Simulation summary

K₃SbTe₃ in R3m, #160; DFT-HSE06; average volume per atom: 40.7 Å³ per atom [observed: K3SbTe3 (P213): volume = 40.09 Å³/atom (diffraction)]
GeSi2 in P-3m1; WC; average volume per atom: 21.0 Å³ per atom
Zr₃Mg in I4/mmm, #139, -1.5% biaxial strain in the (001) plane; EAM (force field); average volume per atom: 22.3 Å³ per atom
Ta3Si2 in P4/mbm; rMS-RPBEl; average volume per atom: 15.6 Å³ per atom
ZnNiPtTi in I4̄m2, #119, -1.5% uniaxial strain along [100]; vdW-DF-cx; average volume per atom: 13.4 Å³ per atom
Rh₂FeTa in P4/mmm, #123; BEEF-vdW (remark: doubtful); average volume per atom: 14.5 Å³ per atom
BaLaCuSe4 in I4mm; DFT-PBEsol; average volume per atom: 24.3 Å³ per atom
GeSiC in Cm, #8; DFT-r2SCAN; average volume per atom: 14.2 Å³ per atom
D022 titanium trialuminide; EAM (force field) (remark: doubtful: it relaxed to a cell whose proportions differ from the given one's by over 8%); average volume per atom: 16.7 Å³ per atom
Cs₂PuCl₆ (dicesium plutonium hexachloride) in P3̄m1, #164; PET-OMat-S (machine-learned potential); average volume per atom: 35.2 Å³ per atom [observed: volume = 32.26 Å³/atom (diffraction)]
BiInO3 in Pmc21; DFT-r2SCAN; average volume per atom: 15.4 Å³ per atom [observed: BiInO3 (Pna21): volume = 13.99 Å³/atom (diffraction)]
In₂AuTi in P4/mmm, #123, -3.6% uniaxial strain along [001]; DFT-HSE06; average volume per atom: 18.9 Å³ per atom
TiVGe in I4/mmm, +1% uniaxial strain along [100]; DFT-r2SCAN; average volume per atom: 15.0 Å³ per atom
Sb₄AlNAs₄ in I4̄, #82; DFT-PBEsol; average volume per atom: 23.6 Å³ per atom
ordered Ge₀.₈Sn₀.₂Te in Immm, #71; r2SCAN0+SOC; average volume per atom: 27.5 Å³ per atom
CoRu₂W in P4/mmm, #123; DFT-r2SCAN; average volume per atom: 13.2 Å³ per atom